Calculated properties

| compound | symmetry | system | functional | remark | work function φ [eV] | experiment |
|---|---|---|---|---|---|---|
| (0 0 1)-oriented TiGeSi surface | C2/c | 6.5-Å-thick slab | RPBE | - | 3.81 | - |
| (1 1 0)-oriented ordered Mg0.5Cd0.5Ag surface | Fm-3m | 7.0-Å-thick slab | PBEsol | - | 4.31 | - |
| (1 1 0)-oriented body-centered cubic Au surface | - | 9.2-Å-thick slab | PBE+rVV10L | - | 5.23 | Au (fcc, Fm-3m): work function 5.2 eV (single crystal, (110) face) |
| (10-10)-oriented hcp Tc surface | - | 7.1-Å-thick slab | PBEsol | - | 4.59 | Tc (P63/mmc): work function 4.88 eV (polycrystal) |
| Pd-Ni compound PdNi | P-3m1 | (10-10)-oriented surface, 6.9-Å-thick slab | PBEsol | - | 5.19 | - |
| lead ruthenium oxide (PbRuO4) | P-42_1m | (1 0 0)-oriented surface, 9.5-Å-thick slab | PBE | - | 5.33 | - |
| NbW2S3Se3 | - | neutral missing tungsten atom (site 2 of 2) in a sheet, cell size N_atoms = 27 | r2SCAN+SOC | doubtful | 5.68 | - |
| W3Mo2 | C2/m | (001) surface, 14.9 Å film | PBEsol | - | 3.93 | - |
| strontium copper germanide (SrCu2Ge2) | I4/mmm | (1 0 0)-oriented surface, 8.4-Å-thick slab | PBEsol | - | 3.98 | - |
| iron nickel boride (FeNiB2) | Pmn2_1 | (1 0 0)-oriented surface, 6.1-Å-thick slab | RPBE | doubtful | 4.79 | - |
| Ca4Bi2O | I4/mmm | (100) surface, 11.7 Å film | r2SCAN | - | 3.26 | - |
| hafnium carbide (HfC) | P6_3mc | (11-20)-oriented surface, 3.8-Å-thick slab | PBEsol | - | 3.73 | HfC (Fm-3m): work function 4.63 eV |
| copper tin oxide (CuSnO2) | P4mm | sheet, 2-layer slab | r2SCAN+D3(BJ) | doubtful | 5.37 | - |
| titanium nickel silicide (TiNiSi2) | - | (001) film, film thickness ~10 Å, plane indexed on the ordered lattice, Ta replacing the outermost Ti atoms | r2SCAN | - | 4.03 | - |
| tantalum tungsten titanium carbide (Ta2W2TiC5) | I4/mmm | (1 1 0)-oriented surface, 4.4-Å-thick slab | PBEsol | - | 3.71 | - |
| tantalum platinum sulfide (TaPtS4) | - | sheet | r2SCAN | - | 5.19 | - |
| Cr2AsSb | Pmn21 | (100) surface, 7.3 Å film | LDA | - | 4.65 | - |
| cobalt nickel silicide (Co2NiSi6) | I4/mmm | (1 0 0)-oriented surface, 3.8-Å-thick slab | PBE | - | 4.70 | - |
| Mg-Pb compound MgPb | P4/mmm | (1 1 0)-oriented surface, 15.7-Å-thick slab | PW91 | - | 3.82 | - |
| Ag-Cu-Sn compound AgCu2Sn | P2_1/m | (1 0 0)-oriented surface, 10.0-Å-thick slab | PBE | - | 4.30 | - |
| La-Pd-Ga compound LaPdGa3 | I-4m2 | (1 0 0)-oriented surface, 8.5-Å-thick slab | LDA | - | 3.93 | - |
| titanium tantalum silicide (TiTaSi2) | Immm | (1 0 0)-oriented surface, 3.6-Å-thick slab | PBE | - | 3.66 | - |
| lanthanum cobalt arsenide (LaCo2As2) | I4/mmm | (1 0 1)-oriented surface, 11.4-Å-thick slab | PBE | - | 4.42 | - |
| (1 1 0)-oriented B2 RuAl surface | Pm-3m | 4.2-Å-thick slab | r2SCAN | - | 4.73 | - |